Simulation summary

Within vdW-DF-C09, Ti3WIrCu5 (Amm2) (at 8 GPa) is found to have a density of states within about 0.2 eV of the Fermi energy of 0.653 states/eV per atom.
Within PBEsol, FePt2Ni (P4/mmm, tetragonal) (remark: not the ground state) is found to have a density of states within about 0.2 eV of the Fermi energy of 0.846 states/eV per atom, an avg. Fermi velocity vF of 3.493 10⁵ m/s, a spin polarisation of the electronic states near the Fermi level of -53.32 % and a largest single-site spin moment (m_max) of 3.069 μB.
SiHfSe4 (Cmmm, orthorhombic) was studied in PBE, where its density of states within about 0.2 eV of the Fermi energy equals 0.176 states/eV per atom.
Within PBEsol, NbMnB (Fmmm, orthorhombic) is found to have a density of states within about 0.2 eV of the Fermi energy of 0.790 states/eV per atom, a spin polarisation of the electronic states near the Fermi level of 5.15 % and a largest single-site spin moment (m_max) of 0.857 μB.
Within RPBE, NbGe2Sb (R3m) is found to have a density of states within about 0.2 eV of the Fermi energy of 0.685 states/eV per atom and an avg. Fermi velocity vF of 3.146 10⁵ m/s.
MnFeNi2 (Pmmm, orthorhombic) was studied in r²SCAN, where its density of states within about 0.2 eV of the Fermi energy equals 0.554 states/eV per atom, its avg. Fermi velocity vF equals 4.600 10⁵ m/s, its spin polarisation of the electronic states near the Fermi level equals -49.70 % and its largest single-site spin moment (m_max) equals 3.763 μB.
Within PBEsol, VRuSi (F-43m, cubic) is found to have a density of states within about 0.2 eV of the Fermi energy of 1.607 states/eV per atom, an avg. Fermi velocity vF of 2.240 10⁵ m/s, an arithmetic mean of the Voigt and Reuss shear moduli of 38.15 GPa, a Young's modulus (Voigt–Reuss–Hill average) of 107.5 GPa, an elastic stiffness coefficient c11 of 235.7 GPa and an elastic stiffness coefficient c12 of 177.6 GPa.
Within PBEsol, WTaSi2 (Pmc21) is found to have a density of states within about 0.2 eV of the Fermi energy of 0.617 states/eV per atom.
Within WC, S (Pbam, orthorhombic) is found to have a density of states within about 0.2 eV of the Fermi energy of 0.484 states/eV per atom and an avg. Fermi velocity vF of 7.525 10⁵ m/s.
Within PBEsol, CuSn (P6/mmm, hexagonal) ((0001) biaxial strain, ε = +1.2%) is found to have a density of states within about 0.2 eV of the Fermi energy of 0.396 states/eV per atom, a total energy per atom referenced to zero strain of 1.929 meV atom⁻¹ and a mean in-plane stress (negative in compression) of 1.071 GPa.
Within PBE, Ti3CN2 (P-3m1) (+1.6% biaxial strain in the (0001) plane, other dimensions held) is found to have a density of states within about 0.2 eV of the Fermi energy of 0.410 states/eV per atom, a total energy per atom referenced to zero strain of 9.538 meV atom⁻¹ and a mean in-plane stress (negative in compression) of 9.715 GPa.
Fe2Pt3Ni3 (P-4m2, tetragonal) was studied in PBE, where its density of states within about 0.2 eV of the Fermi energy equals 0.816 states/eV per atom, its spin polarisation of the electronic states near the Fermi level equals -55.76 % and its largest single-site spin moment (m_max) equals 3.168 μB.
Measurements on AlRu (Pm-3m) find a shear modulus of 106 GPa (polycrystal, experimental column of Table 8) and a Young's modulus of 271 GPa (polycrystal, experimental column of Table 8). Within PBE, B2 AlRu (Pm-3m, cubic) is found to have a density of states within about 0.2 eV of the Fermi energy of 0.823 states/eV per atom, an avg. Fermi velocity vF of 5.379 10⁵ m/s, an arithmetic mean of the Voigt and Reuss shear moduli of 107.8 GPa, a Young's modulus (Voigt–Reuss–Hill average) of 275.2 GPa, an elastic stiffness coefficient c11 of 319.8 GPa and an elastic stiffness coefficient c12 of 147.0 GPa.
Within RPBE, AgIn (P-6m2) (+2.25% uniaxial strain along [11-20], other dimensions held) is found to have a density of states within about 0.2 eV of the Fermi energy of 0.326 states/eV per atom, an avg. Fermi velocity vF of 11.05 10⁵ m/s, a total energy per atom referenced to zero strain of 2.276 meV atom⁻¹ and a uniaxial normal stress (compression negative) of 1.255 GPa.
Within PBE, HfZrN2 (P-6m2) (+2.25% biaxial strain in the (10-10) plane) is found to have a density of states within about 0.2 eV of the Fermi energy of 0.283 states/eV per atom.
In experiments on Zr0.5Nb0.5C (alloy, Fm-3m), the Young's modulus is 451 GPa (before irradiation). Within PBE, ZrNbC2 (P4/mmm, tetragonal) is found to have a density of states within about 0.2 eV of the Fermi energy of 0.318 states/eV per atom, an avg. Fermi velocity vF of 6.609 10⁵ m/s, an arithmetic mean of the Voigt and Reuss shear moduli of 190.3 GPa, a Young's modulus (Voigt–Reuss–Hill average) of 458.9 GPa, an elastic stiffness coefficient c11 of 494.9 GPa and an elastic stiffness coefficient c12 of 166.7 GPa.
Ti2CS2 (I4/mmm, tetragonal) ((001) biaxial strain, ε = -0.5%) was studied in PBE+D3(BJ) (remark: doubtful), where its density of states within about 0.2 eV of the Fermi energy equals 0.245 states/eV per atom.
Within PBEsol, CdMnTe2 (P4/mmm, tetragonal) (remark: not the ground state) is found to have a density of states within about 0.2 eV of the Fermi energy of 0.337 states/eV per atom, an avg. Fermi velocity vF of 5.801 10⁵ m/s, a spin polarisation of the electronic states near the Fermi level of 25.71 %, a largest single-site spin moment (m_max) of 4.220 μB and an energy relative to the R3m phase of 64.07 meV atom⁻¹.
Within TPSS, NbCrGe (P-62m, hexagonal) (under uniaxial strain of +3% in the [0001] direction) is found to have a density of states within about 0.2 eV of the Fermi energy of 0.606 states/eV per atom.
GaS (Fm-3m, cubic) was studied in r2SCAN+rVV10, where its density of states within about 0.2 eV of the Fermi energy equals 0.398 states/eV per atom, its avg. Fermi velocity vF equals 8.920 10⁵ m/s and its energy relative to the P63/mmc phase equals 317.1 meV atom⁻¹.
Within r²SCAN, NiRu2 (Immm, orthorhombic) is found to have a density of states within about 0.2 eV of the Fermi energy of 0.926 states/eV per atom and an avg. Fermi velocity vF of 3.942 10⁵ m/s.
Within PBE, rock-salt GeC (Fm-3m) is found to have a density of states within about 0.2 eV of the Fermi energy of 0.415 states/eV per atom and an avg. Fermi velocity vF of 6.841 10⁵ m/s.
Within r²SCAN, beta-Pt2Si (under uniaxial strain of +3.6% in the [0001] direction) is found to have a density of states within about 0.2 eV of the Fermi energy of 0.206 states/eV per atom, a total energy per atom referenced to zero strain of 7.178 meV atom⁻¹ and a uniaxial normal stress (compression negative) of 4.208 GPa.
Within PW91, Au6CSi2 (P-62m, hexagonal) is found to have a density of states within about 0.2 eV of the Fermi energy of 0.343 states/eV per atom.
InBNSb (P3m1, trigonal) was studied in r2SCAN+SOC, where its density of states within about 0.2 eV of the Fermi energy equals 0.111 states/eV per atom.
Within PBE, WC-type MoN (P-6m2) (-3% biaxial strain in the (10-10) plane) is found to have a density of states within about 0.2 eV of the Fermi energy of 0.531 states/eV per atom, an avg. Fermi velocity vF of 6.275 10⁵ m/s, a total energy per atom referenced to zero strain of 46.02 meV atom⁻¹ and a mean in-plane stress (negative in compression) of -25.02 GPa.
NbC (Fm-3m, cubic) (using the HfC cell parameters) was studied in PBE, where its density of states within about 0.2 eV of the Fermi energy equals 0.426 states/eV per atom and its avg. Fermi velocity vF equals 7.236 10⁵ m/s.
YTaReZn (F-43m, cubic) was studied in PBEsol, where its density of states within about 0.2 eV of the Fermi energy equals 0.726 states/eV per atom and its avg. Fermi velocity vF equals 3.303 10⁵ m/s.
Bi2FeAlO6 (P4/mmm, tetragonal) was studied in r²SCAN, where its density of states within about 0.2 eV of the Fermi energy equals 0.119 states/eV per atom, its spin polarisation of the electronic states near the Fermi level equals -28.57 % and its largest single-site spin moment (m_max) equals 3.981 μB.
Ca2CuFeO4 (P4/mmm, tetragonal) ((001) biaxial strain, ε = +2.4%) was studied in PBEsol, where its density of states within about 0.2 eV of the Fermi energy equals 0.411 states/eV per atom, its spin polarisation of the electronic states near the Fermi level equals -62.28 %, its largest single-site spin moment (m_max) equals 2.963 μB, its total energy per atom referenced to zero strain equals 12.67 meV atom⁻¹ and its mean in-plane stress (negative in compression) equals 7.875 GPa.
SrNb3S6 (R3m) was studied in r²SCAN, where its density of states within about 0.2 eV of the Fermi energy equals 0.700 states/eV per atom.
NaMoO2 (R-3m, rhombohedral) was studied in LDA, where its density of states within about 0.2 eV of the Fermi energy equals 0.263 states/eV per atom and its avg. Fermi velocity vF equals 6.338 10⁵ m/s.